Calculated properties

crystal  space group  case  theory  volume [Å³/atom]  expt.
LaAu4Pd  F-43m, no. 216  -  DFT-LDA  18.8  -
Cs2SnCl4I2  I4/mmm, no. 139  -  r²SCAN  36.8  -
BiSbV2O8  P2, no. 3  -  PET-OMat-S (machine-learned potential)  17.7  -
Ta4Nb2V  Cmmm  -  GGA-PBEsol  17.3  -
ScTlSnBr6  P312  -1.5% uniaxial strain along [1-100]  r2SCAN+rVV10  34.8  -
VWAgPt  Pmmm  -  revTPSS  14.8  -
In2Ga2N3As  Cm  -  GGA-PBEsol  15.9  -
ordered Hf0.5Zr0.5Mo  P4/mmm, no. 123  -  HISS+SOC  18.3  -
Ge3Sn3S2Se4  P-3m1, no. 164  -  r²SCAN  23.7  -
AlAs  P42/mnm  -  PET-OMAD-S (machine-learned potential)  24.0  AlAs (F-43m): volume = 22.67 Å³/atom (diffraction)
HgBe5S3Se3  P3m1, no. 156  -  BEEF-vdW  17.9  -
LaMo2Si2N  I4/mmm, no. 139  -  DFT-LDA  16.2  -